DFT results

We ran HSE06 hybrid DFT on BaSrZnS3 [Pnma] and found that its theoretical Eg^dir is 3.06 eV, its ρ is 4.22 g/cm3 and its formation energy with respect to competing phases is 23 meV atom⁻¹.
As measured, ZnGa2O4 (Fd-3m) has a density of 6.1544 g/cm³. We ran r2SCAN meta-GGA on spinel ZnGa2O4 and found that its ρ is 6.15 g/cm3 and its cohesion energy is 4.62 eV per atom.
When MgTi3N4 [No. 12] is calculated with r2SCAN meta-GGA, the cell volume per atom is 9.5 Å3/atom.
We ran r2SCAN meta-GGA on LiLa3Ge3 [No. 12] and found that its theoretical Eg is 0.00 eV.
We ran r²SCAN+rVV10 on NaCuHf2Se5 [Cmcm] and found that its ρ is 6.74 g/cm3, its formation energy with respect to competing phases is -4 meV atom⁻¹ and its cohesion energy is 4.91 eV per atom.
When CaEuN2 [No. 12] is calculated with r²SCAN+rVV10, the maximum magnetic moment on an individual atom is 6.31 μB, the magnetic polarization J is 1.11 T, the absolute spin polarisation at the Fermi level is 81 % and the ferromagnetic stabilization energy relative to the lowest competing magnetic order is 16 meV per magnetic atom.
When the (130) surface of Sr2CaP2 [No. 36] is calculated with r2SCAN meta-GGA, the ionization energy is 3.23 eV.
We ran r²SCAN+rVV10 on CaMg2As2 [No. 164] and found that its net spin moment is 0.00 μB/atom.
Experimentally, CdGa2Se4 (I-4) has a density of 5.32 g/cm³ (defect chalcopyrite). When defect chalcopyrite CdGa2Se4 [I-4] is calculated with r²SCAN+rVV10, the ρ is 5.26 g/cm3, the formation energy with respect to competing phases is -18 meV atom⁻¹ and the cohesion energy is 3.32 eV per atom.
When HfWTc2 [No. 225] is calculated with r2SCAN meta-GGA, the theoretical Eg is 0.00 eV.
When HgC4N2H4Br2 [No. 12] is calculated with r²SCAN+D4, the theoretical Eg is 2.26 eV.
When the (112) surface of YUPd6 [No. 123] is calculated with r2SCAN meta-GGA, the γ_surf is 1.52 J/m2.
When Tc2P3 [No. 12] is calculated with r2SCAN meta-GGA, the ρ is 6.69 g/cm3, the formation energy with respect to competing phases is -6 meV atom⁻¹, the cohesion energy is 5.13 eV per atom and the electronic density of states at the Fermi level N(EF) is 0.27 per eV per atom.
In experiments on Bi2OS2 (tetragonal layered, CeOBiS2 type, P4/nmm), the band gap is 0.99 eV (powder, diffuse reflectance). We ran HSE06 hybrid DFT on Bi2OS2 [No. 12] and found that its theoretical Eg is 2.06 eV.
When Ca2NiPtP2 [Pmc21] is calculated with r2SCAN meta-GGA, the net spin moment is 0.00 μB/atom.
When V3O5 (P2/c) is measured, the optical gap is 0.62 eV (298 K). When V3O5 [P2/c] is calculated with r²SCANh, the theoretical Eg is 1.24 eV.